Computed values

When orthorhombic nickel tellurite in Pnma, #62 (temperature: 300) is calculated with HSE, the relative contribution of four-phonon processes to the scattering of heat-carrying modes at 300 K, from the Boltzmann transport equation with HSE06 is 4.9 % and the phonon MFP at 50% of cumulative κ_L at 300 K from the HSE06 Boltzmann transport equation is 21.8 nm. We ran r2SCAN+U on LiCoO2 in Fd-3m and found that its formation energy is -1.7 eV per atom. In the lab, LiCoO2 (R-3m) shows a formation enthalpy of -679.6 kJ/mol (powder, 300 K). We ran HSE on rhombohedral O6Pb2PoTi in R3m, #160 and found that its ε_s is 40. We ran r2SCAN+rVV10 on Mg3CdSb8 in P1 and found that its net magnetization is 0.0 μB/atom. When hexagonal Be4O7Se in P63mc, #186 is calculated with HSE, the calculated minimum vertical gap between the valence and conduction bands is 3.45 eV and the bandgap calculated with spin–orbit coupling (SOC) is 3.45 eV. We ran vdW-DF3-opt2 on rhombohedral InTe8TlY4 in R-3m, #166 and found that its formation energy is -1.0 eV per atom. When orthorhombic Au3Hf2Pt2Sc3Sn5 in Imm2, #44 (temperature: 300, bands: hse06, carriers: holes, doping: 19) is calculated with AMSET without the carriers' screening of phonons (r2SCAN's bands fitted to HSE06's, with spin-orbit coupling), the μ_p at 300 K from AMSET is 217 cm² V⁻¹ s⁻¹, the AMSET hole mobility along the second-best axis at 300 K is 182 cm² V⁻¹ s⁻¹, the fraction of hole scattering due to polar phonons in the pure crystal at 300 K is 93 %, the polar optical phonon scattering rate of holes in the pure crystal at 300 K is 12.9 per ps, the hole drift mobility μ computed using AMSET at a carrier density of 10¹⁹ cm⁻³ and 300 K is 117 cm² V⁻¹ s⁻¹ and the AMSET electrical conductivity at 300 K for a hole concentration of 10¹⁹ cm⁻³ is 188 S/cm. We ran HSE on rhombohedral AlLiN16Si7W4 in R-3m, #166 and found that its calculated band gap is 2.4 eV. When the (211) surface of VFe3 in Fm-3m is calculated with r²SCAN, the surface energy σ is 2.7 J/m². We ran r²SCAN on monoclinic Mo2O8SnW in Cm, #8 and found that its G-modulus is 118 GPa and its elastic modulus is 297 GPa. When hexagonal silver(II) oxide in P6222, #180 is calculated with r²SCAN, the mean atomic volume is 13 A^3/atom. Experiment gives AgO (C2/c) a volume of 13.33 Å³/atom (diffraction). When Co6Ni9Ga in P-6m2 is calculated with r²SCAN, the G-modulus is 82 GPa and the elastic modulus is 218 GPa.